## Be2 Br1 I3 [P2_1]
HSE06 results
computed smallest direct band-gap energy Eg,dir: 5.24 eV

## CoMoO(PO4) [C2/c]
r²SCAN+U results
computed smallest direct band-gap energy Eg,dir: 2.77 eV

## TlAlO2 [Fd-3m]
HSE06 results
computed smallest direct band-gap energy Eg,dir: 3.69 eV
density ρ: 6.80 g/cc
E_hull (compound itself excluded from the hull): 49 meV/atom

## Cd1 Cl4 Mn1 [Fdd2]
r²SCAN+U results
computed smallest direct band-gap energy Eg,dir: 3.40 eV

## K1 Sb1 Se2 [P2/c]
PBE results
computed smallest direct band-gap energy Eg,dir: 1.28 eV

## Cd1 Pb1 Se4 Tl2 [I-42m]
HSE06 results
computed smallest direct band-gap energy Eg,dir: 0.80 eV

## TaSCl3 [C2/m]
HSE06 results
computed smallest direct band-gap energy Eg,dir: 1.71 eV

## Na4Ti5O12 [P-3]
HSE06 results
computed smallest direct band-gap energy Eg,dir: 4.25 eV

## CsAlCl4 [I-4]
HSE06 results
computed smallest direct band-gap energy Eg,dir: 7.20 eV

## Cr1 F6 Fe1 [R-3]
r²SCAN+U results
computed smallest direct band-gap energy Eg,dir: 2.45 eV

## Ruddlesden–Popper Cs2PbI2Cl2
HSE06 results
computed smallest direct band-gap energy Eg,dir: 3.20 eV
density ρ: 4.19 g/cc
E_hull (compound itself excluded from the hull): -19 meV/atom
experimental value: optical gap 3.04 eV

## Br9 Cs3 N2 [Cm]
HSE06 results
computed smallest direct band-gap energy Eg,dir: 2.59 eV